Calculated properties

* SrPdCuAs2 (P4/nmm): r2SCAN Drude plasma frequency 4.12 eV, v_F,rms 5.28 ×10⁵ m/s, figure of merit ρ_0λ 16.6 ×10⁻¹⁶ Ω m², minimum plasma energy ħω_p 3.48 eV, ω_p,max 4.40 eV, product of resistivity and electron mean free path along the most favourable axis 14.8 ×10⁻¹⁶ Ω m²
* Ca2Ni4SbAs3 (P-4m2): r2SCAN position of the reflectivity dip 480 nm, reflectivity at the dip wavelength 29 %
* B6Pr2Re3 (C2/c): r2SCAN elastic constant C46 -11.3 GPa
* KMg4O12P3 (Pnnm): r²SCAN shifted to the HSE06 gap direct-transition absorption onset at α = 1 × 10⁴ cm⁻¹ 8.08 eV, computed E_onset − E_g 1.08 eV, direct-transition absorption onset at α = 10 × 10⁴ cm⁻¹ 8.72 eV, α_direct at λ = 589 nm 0.00 per μm, ideal PCE at 0.5 μm absorber thickness (direct transitions only) 0.0 %
* B2F8Sr (C2/m): r2SCAN hole effective mass along the b axis 4.3 m_e, hole effective mass at 6° from [10−1] 26 m_e, m_h* (24° from c*) 30 m_e
* Fe3La2 (P-3m1): r²SCAN+rVV10 B_0 33 GPa
* V2MoMnB4 (Pmm2): r2SCAN d ln μ/d ln V of the magnetic moment μ 2.38, K 266 GPa
* Fe3MgNi2O24P6Sb (P1): r²SCAN+U total magnetic moment per atom 0.03 μ_B/atom
* BrCa2Sb (C2/c): r²SCAN+rVV10 hole effective mass at 9° from [101] 0.32 m_e, hole effective mass along the b axis 1.0 m_e, hole effective mass along [10−1] 1.6 m_e
* Mg2NiZn2 (C2/c): r2SCAN density of states at the Fermi energy 0.35 per eV per atom
* IrSc3Te2Zr3 (P-62m): r2SCAN density of states at the Fermi level with spin-orbit coupling 0.70 per eV per atom
* CN4Ti5 (R-3m): r2SCAN Ti 3d contribution to N(E_F) in states per eV per Ti atom 0.66, C 2p contribution to N(E_F) in states per eV per C atom 0.11, N 2p contribution to N(E_F) in states per eV per N atom 0.11
* NbSe4W (P-6m2): r²SCAN+rVV10 B_0 50 GPa
* AgTe4Y5 (I4/m): HSE06 computed electronic band gap 0.00 eV
* MnS6Ti2 (C2/m): r²SCAN+rVV10 B_0 38 GPa
* Br2FLa (P63/mmc): r²SCAN+rVV10 first-neighbor distance r(La–F) 2.43 Å, first-neighbor distance r(La–Br) 3.12 Å
* MnNbS8Ta2 (Pmm2): r²SCAN+rVV10 total magnetic moment per atom 0.00 μ_B/atom
* Ge4LaRh4Y (P4/mmm): r2SCAN average atomic basin volume of lanthanum from Bader analysis 21.1 Å³, average atomic basin volume of yttrium from Bader analysis 15.6 Å³, average atomic basin volume of rhodium from Bader analysis 18.8 Å³, average atomic basin volume of germanium from Bader analysis 17.1 Å³
* Mn2FeGe (P4/mmm): r2SCAN first-neighbor distance r(Mn–Fe) 2.62 Å, first-neighbor distance r(Mn–Ge) 2.62 Å
* Hg5Mn2 (P4/mbm): r2SCAN volume 20.9 Å3/atom; vs observed: volume = 20.39 Å³/atom (diffraction)
* PuTe8Tl4Y3 (R-3m): r²SCAN+rVV10 abs(m_spin) on Pu (SOC) 4.80 Bohr magnetons
* Mg2Ni3Sn2 (R3m): r2SCAN average atomic basin volume of magnesium from Bader analysis 5.7 Å³, average atomic basin volume of nickel from Bader analysis 17.3 Å³, average atomic basin volume of tin from Bader analysis 24.3 Å³
* Br8Ra3Rb2 (C2/m): r²SCAN+rVV10 Rb 4p orbital occupancy per atom 6.0, band center ε_4p − E_VBM of occupied Rb states -8.85 eV, Br 4p orbital occupancy per atom 5.8, band center ε_4p − E_VBM of occupied Br states -0.60 eV
* CdNiGa4O8 (R3m): r²SCAN+U electron density-of-states effective mass 0.25 m_e, effective density of states in the conduction band at 300 K 3.2e+18 cm^-3, energy of the next same-spin conduction band above the lowest conduction band 2.31 eV, m_h 8.3 m_e, density-of-states mass m_d* for holes 18 m_e, VB effective density of states at 300 K 1.9e+21 cm^-3
* Y2CoNiC (P4/mmm): r2SCAN maximum sphere-projected spin moment 0.93 Bohr magnetons
* Al2Ge2Nd (P-3m1): r2SCAN width of the hyperbolic frequency range 0.42 eV, interband ε_2 averaged over 800–2500 nm 15
* Au7Zn2Ga2 (C2/m): r2SCAN electric field gradient V_zz at Zn -7.01 ×10²¹ V/m², Zn-site field-gradient asymmetry parameter 0.34, magnitude of the Zn quadrupole coupling constant 20.7 MHz, highest nuclear quadrupole resonance frequency of zinc 6.08 MHz, electric field gradient V_zz at Ga -10.6 ×10²¹ V/m², Ga-site field-gradient asymmetry parameter 0.02
* AsCdGeP (Cc): r2SCAN average atomic basin volume of cadmium from Bader analysis 22.1 Å³, average atomic basin volume of germanium from Bader analysis 18.2 Å³, average atomic basin volume of arsenic from Bader analysis 28.6 Å³, average atomic basin volume of phosphorus from Bader analysis 26.3 Å³
* MgV4S8 (F-43m): r²SCAN+SOC spin magnetization μ₀M 0.29 T
* AsGa2Y5 (I4/mcm): r2SCAN Y 4d contribution to N(E_F) in states per eV per Y atom 0.82, Ga 4s contribution to N(E_F) in states per eV per Ga atom 0.021, Ga 4p contribution to N(E_F) in states per eV per Ga atom 0.25, As 4s contribution to N(E_F) in states per eV per As atom 0.014, As 4p contribution to N(E_F) in states per eV per As atom 0.065
* Cu4La3Zn4 (Immm): r2SCAN width of the hyperbolic frequency range 0.00 eV, interband ε_2 averaged over 800–2500 nm 52
* Sc2Te3 (Fddd): HSE06 computed electronic band gap 0.60 eV